Simulation summary

| crystal | space group | case | functional | result | lab value |
|---|---|---|---|---|---|
| Pb2Ge5Si5 | P3m1 | - | DFT-PBEsol | density of electronic states g(E) within roughly 0.4 eV on either side of the Fermi level 0.119 states/eV per atom | - |
| hexagonal ordered W0.5Mo0.5Se2 | #187 | neutral Mo-on-W antisite (MoW), 24-atom supercell, elemental reference states | SevenNet-l3i5+D3(BJ) (machine-learned potential) | energy of formation -0.34 eV | - |
| double perovskite Sr2MgWO6 (100) | #87 | 5.6 Å thick | DFT-r2SCAN | computed energy gap 3.07 eV | bulk Sr2MgWO6 (I4/m): optical gap = 3.6 eV (at room temperature, from the onset of optical absorption) |
| tetragonal ordered Sc0.8Al0.2N (110) | #87 | 4.9 Å thick | PET-OMAD-S (machine-learned potential) | surface energy σ 2.19 J/m² | - |